Calculated properties

Compound & Symmetry & Case & Method & Result & measured \\
\hline
rhombohedral Zr2TiVN4 (01-18) & R-3m, No. 166 & - & r2SCAN & WF 2.34 eV & - \\
MgZnSiO4 & Pnma & (100) surface & r2SCAN & ionization energy 5.40 eV & - \\
delta′-dititanium nitride (101) & - & - & r2SCAN & WF 2.85 eV & - \\
monoclinic BaMg2Al2TiSi2O12 & C2, No. 5 & - & r2SCAN & ΔH_f -3.25 eV/atom & - \\
double perovskite Ba2MgWO6 & Fm-3m & - & HSE06 & bulk modulus K at the HSE06 level 133 GPa; G_HSE06 80 GPa; Young's modulus E from the HSE06 hybrid functional 199 GPa & bulk modulus 137 GPa (powder, high-pressure equation of state) \\
TeSe2 & P-3m1 & - & r2SCAN+rVV10 & density 5.76 g cm⁻³; E_hull (compound itself excluded from the hull) 12 meV atom⁻¹; cohesive energy 2.64 eV/atom & - \\
trigonal In20Sn3N24 (10-10) & P31m, No. 157 & - & r2SCAN & surface energy γ 1.49 J m⁻² & - \\
trigonal CuGa35N36 & P3m1, No. 156 & - & r2SCAN & largest atomic magnetic moment 0.73 Bohr magnetons; magnetisation μ_0M 0.00 T & - \\